First-principles data

With HSE06, we obtain for In2GaAlSb4 in P3m1 an elastic constant C44 of 22.50 GPa, a νH of 0.263, an empirically predicted hardness HV of 4.134 GPa, a polycrystalline P-wave velocity of 4.019 km/s, a vt (polycrystal) of 2.280 km/s and an elastic-constant Debye temperature TD of 237.6 K.

Calculations on SrGeSO6 in P312 with rMGGAC yield a theoretical VBM–CBM gap of 4.87 eV.

Calculations on HfZrO4 in Cmmm (at 6 GPa) with PET-OMAD-S (machine-learned potential) yield an average κL at 300 K of 16.84 W/(m K) and an average κL at 300 K (isotopically pure) of 16.98 W/(m K).

In experiments on CO2 (Pa-3), the volume is 14.82 Å³/atom (150 K, diffraction). With PET-OMAD-S (machine-learned potential), we obtain for CO2 in Pna21 a volume of 7.6 Å^3/atom.

With MVS, we obtain for RuNi2Ge3 in P4/mmm an average DOS within approximately ±0.2 eV of the Fermi level of 0.305 states/eV per atom.

With HSE06, we obtain for In2GaAlAs4 in P3m1 (in the unit cell of In2GaAlP4) a frequency of the lowest Γ-point optical mode (negative values denote imaginary frequencies) of 28.23 cm⁻¹.

With r²SCAN+rVV10, we obtain for CoRh3Fe2Ga2 in Fmmm a volume of 12.9 Å^3/atom.

With r²SCAN+D3(BJ), we obtain for VPtS3Se in P3m1 a frequency of the lowest Γ-point optical mode (negative values denote imaginary frequencies) of 33.05 cm⁻¹.

With PBEsol, we obtain for ScGaN2 in R-3m (at 5 GPa) a theoretical minimum direct energy gap of 2.861 eV.

With PET-OMat-S (machine-learned potential), we obtain for LaPd4Zn2 in I4/mmm an elastic constant C44 of 23.95 GPa, a νH of 0.383, a polycrystalline P-wave velocity of 3.947 km/s, a vt (polycrystal) of 1.718 km/s and an elastic-constant Debye temperature TD of 221.9 K.

With PBEsol, we obtain for CdZn3S2Se2 in R3m a frequency of the lowest Γ-point optical mode (negative values denote imaginary frequencies) of 34.37 cm⁻¹.

With PBEsol, we obtain for Ti6BAs2 in P-62m (remark: doubtful) an ab-plane electron-phonon resistivity at 300 K of 84.45 micro-ohm cm, a ρc (phonon-limited, 300 K) of 13.86 micro-ohm cm, an electron-phonon interaction constant lambda of 0.122 and an electron mean free path (EMFP) at 300 K of 10.25 nm.

With rSCAN, we obtain for TiP in Fm-3m a volume of 15.4 Å^3/atom.

With MACE-MPA-0 (machine-learned potential), we obtain for Cu4As in I4/m a ΔHf of 0.04 eV atom⁻¹.

Experimentally, Mg3N2 (Ia-3) at ambient pressure has a band gap of 2.8 eV. With vdW-DF-cx, we obtain for Mg3N2 in R-3c (at 4 GPa) a theoretical VBM–CBM gap of 1.48 eV.

With PBEsol, we obtain for In2SbGaAlAs5 in Cm (remark: without LO-TO splitting) a maximum zone-center phonon frequency (no LO-TO splitting) of 342 cm⁻¹.